Calculated properties

According to GGA-PBEsol, monoclinic AgCNS (+4.5% [010]/[100] shear strain) (remark: without LO-TO splitting) has a maximum zone-center phonon frequency (no LO-TO splitting) of 2143 cm-1. When unstrained AgCNS (C2/c) is measured, the highest zone-centre phonon is 2150 cm⁻¹ (powder, Raman).
At the GGA-PBEsol level, CsAg2ScP2O8 (space group P-3m1) (on the lattice of CsK2ScP2O8) (remark: without LO-TO splitting) shows a maximum zone-center phonon frequency (no LO-TO splitting) of 1068 cm-1.
According to r²SCAN, Hg2GeSiAs4 (space group No. 82) (remark: without LO-TO splitting) has a maximum zone-center phonon frequency (no LO-TO splitting) of 366 cm-1.
According to GGA-PBEsol, SrHSBr (space group No. 186) (remark: doubtful: it relaxed to a cell whose proportions differ from the given one's by over 8%; without LO-TO splitting) has a maximum zone-center phonon frequency (no LO-TO splitting) of 2610 cm-1.
At the GGA-PBEsol level, Zn3Cd2S2Se3 (space group No. 160) ((11-20) in-plane biaxial strain of -2%) (remark: without LO-TO splitting) shows a maximum zone-center phonon frequency (no LO-TO splitting) of 332 cm-1.
According to HISS, Al2Ga2As3Sb (space group No. 5) ((001) in-plane biaxial strain of -1%) (remark: without LO-TO splitting) has a maximum zone-center phonon frequency (no LO-TO splitting) of 373 cm-1.
At the PET-MAD-S 1.6 (machine-learned potential) level, AlPdIrZr (space group No. 216) (remark: without LO-TO splitting) shows a maximum zone-center phonon frequency (no LO-TO splitting) of 259 cm-1.
According to HSE06+D3(BJ), ordered AuBr0.5I0.5 (space group No. 113) (uniaxial ε_[110] = +1%, ε_⊥ = 0) (remark: without LO-TO splitting) has a maximum zone-center phonon frequency (no LO-TO splitting) of 239 cm-1.
At the HSE level, RbNa2H3 (space group Immm) (remark: without LO-TO splitting) shows a maximum zone-center phonon frequency (no LO-TO splitting) of 895 cm-1.
At the r²SCAN level, Al2Co2Ti (space group No. 139) (at 2 GPa) (remark: doubtful; without LO-TO splitting) shows a maximum zone-center phonon frequency (no LO-TO splitting) of 351 cm-1.
According to GGA-PBEsol, NiLuSiN (space group No. 129) (remark: without LO-TO splitting) has a maximum zone-center phonon frequency (no LO-TO splitting) of 848 cm-1.
At the rVV10 level, CdIn2F4 (space group No. 139) ((001) in-plane biaxial strain of +1.2%) (remark: without LO-TO splitting) shows a maximum zone-center phonon frequency (no LO-TO splitting) of 344 cm-1.
At the GGA-PBEsol level, Ir3V2 (space group No. 71) (at 12 GPa) (remark: without LO-TO splitting) shows a maximum zone-center phonon frequency (no LO-TO splitting) of 290 cm-1.
At the rVV10 level, TaBSe (space group R-3m) (remark: without LO-TO splitting) shows a maximum zone-center phonon frequency (no LO-TO splitting) of 616 cm-1.
At the GGA-PBEsol level, ZrV2C2 (space group R-3m) (remark: without LO-TO splitting) shows a maximum zone-center phonon frequency (no LO-TO splitting) of 613 cm-1.
According to PET-MAD-S 1.6+D3(BJ) (machine-learned potential), ordered AlP0.875As0.125 (space group No. 216) (remark: without LO-TO splitting) has a maximum zone-center phonon frequency (no LO-TO splitting) of 436 cm-1.